Crystal & Symmetry & observed & Functional & K$_{0}$ [GPa] \\
\hline
BaIrSn2 & Cmcm & - & r2SCAN & 65 \\
NbS4 & C2/c & - & r2SCAN+rVV10 & 23 \\
ScHf$_{4}$N$_{4}$ & I4/m & - & r2SCAN & 222 \\
AlAs & - & bulk modulus 74 GPa (X-ray diffraction in a diamond anvil cell) & r2SCAN & 76 \\
Tm$_{5}$NiPb$_{3}$ & P6$_{3}$/mcm & - & r2SCAN & 67 \\
Li$_{2}$SrCeF$_{8}$ & I$\bar{4}$ & - & r2SCAN & 69 \\
scheelite SrWO$_{4}$ & - & bulk modulus 63 GPa (scheelite, powder, ADXRD in diamond-anvil cell) & r2SCAN & 74 \\
tetragonal Pr$_{2}$NiO$_{4}$ & I4/mmm & - & r2SCAN+U & 167 \\
Y$_{3}$Ga$_{5}$SiO$_{14}$ & P3 & - & r2SCAN & 146 \\
Sc$_{5}$Re$_{24}$ & I$\bar{4}$3m & - & r2SCAN & 301 \\
La$_{2}$S$_{6}$O$_{21}$ & P$\bar{1}$ & - & r2SCAN & 38 \\
CsH & Pm-3m & bulk modulus 14.2 GPa (8-coordinate, high-pressure phase) & r2SCAN+rVV10 & 16 \\
C36H34CoN2O6 & P-1 & - & r2SCAN+rVV10 & 15 \\
TaRh$_{2}$Pd & P4/mmm & - & r2SCAN & 267 \\
CaGa$_{2}$Bi & P4/mmm & - & r2SCAN & 43 \\
Sr$_{5}$Ga$_{2}$N$_{4}$ & Cmce & - & r2SCAN & 57 \\